Computed values

Task: estimate the r2SCAN+U+rVV10 result for Co₂(TeO₃)Br₂ (Pccn, orthorhombic).
Answer: average volume per atom 20 Å³/atom

Q: What does r2SCAN+rVV10 give for C₂H₇N₃O₃ (Pna2₁, orthorhombic)?
A: The number of electrons in occupied 2p states per C atom is 2.5, the occupied C 2p band centre relative to the VBM is -5.63 eV, the number of electrons in occupied 1s states per H atom is 0.5, the occupied H 1s band centre relative to the VBM is -7.62 eV, the number of electrons in occupied 2p states per O atom is 4.6 and the occupied O 2p band centre relative to the VBM is -3.11 eV.

Q: What does r2SCAN+rVV10 give for radium strontium phosphide (RaSr₂P₂) (P-3m1, trigonal)?
A: The shortest Sr–P bond length is 3.02 Å and the shortest Ra–P bond length is 3.54 Å.

Q: What does r²SCAN give for La₄Pd₁₂Sn intermetallic (Im-3m, cubic)?
A: The interband ε2 at 0.5 eV is 36, the interband ε2 at 0.75 eV is 25, the interband ε2 at 1 eV is 29, the interband ε2 at 1.25 eV is 24, the interband ε2 at 1.5 eV is 17 and the interband ε2 at 2 eV is 16.

Task: estimate the r²SCAN result for Y3RhPt2InSn2 (Amm2).
Answer: number of electrons in occupied 5s states per In atom 1.1, barycentre of the filled part of the In 5s band referenced to the Fermi energy -5.94 eV, number of electrons in occupied 5p states per In atom 2.3, barycentre of the filled part of the In 5p band referenced to the Fermi energy -2.48 eV, number of electrons in occupied 5s states per Sn atom 1.3 and barycentre of the filled part of the Sn 5s band referenced to the Fermi energy -7.89 eV

Q: What does r²SCAN give for SrCu2Se2 (P-3m1)?
A: The number of electrons in occupied 3d states per Cu atom is 9.8, the occupied Cu 3d band centre relative to the VBM is -2.07 eV, the number of electrons in occupied 4p states per Se atom is 5.2 and the occupied Se 4p band centre relative to the VBM is -3.84 eV.

Task: estimate the r²SCAN result for Ba3Lu2O5Se (P4/mmm).
Answer: average Bader volume of Ba 24.8 Å^3, average Bader volume of Lu 12.5 Å^3, average Bader volume of O 15.3 Å^3 and average Bader volume of Se 39.9 Å^3

Task: estimate the r²SCAN result for tantalum chromium aluminum carbide (TaCr₃Al₂C₂) (P3m1, trigonal).
Answer: Fermi-level DOS projected onto Ta 5d orbitals (per eV per Ta atom) 0.47, Fermi-level DOS projected onto Cr 3d orbitals (per eV per Cr atom) 0.99, Fermi-level DOS projected onto Al 3p orbitals (per eV per Al atom) 0.12 and Fermi-level DOS projected onto C 2p orbitals (per eV per C atom) 0.11

Q: What does r²SCAN give for neptunium-237 Mössbauer spectra of strontium cerium neptunium nitride (Sr₃CeNp₂N₆) (C2/m, monoclinic)?
A: The δIS (Np, rel. to NpAl₂) is -11 mm/s.

Task: estimate the HSE06 result for Sr₂Au₂AsP (P-6m2, hexagonal).
Answer: theoretical bandgap 0.0 eV

Task: estimate the r2SCAN+rVV10 result for C₈H₈ClN₃S (P-1, triclinic).
Answer: average volume per atom 11 Å³/atom
Experiment gives it a volume of 11.30 Å³/atom (173 K, diffraction).

Task: estimate the r²SCAN result for Ca₂Ni₂Zn₃ intermetallic (C2/m, monoclinic).
Answer: mean atoms-in-molecules (AIM) charge on Ca 1.32 e, mean atoms-in-molecules (AIM) charge on Ni -0.81 e and mean atoms-in-molecules (AIM) charge on Zn -0.34 e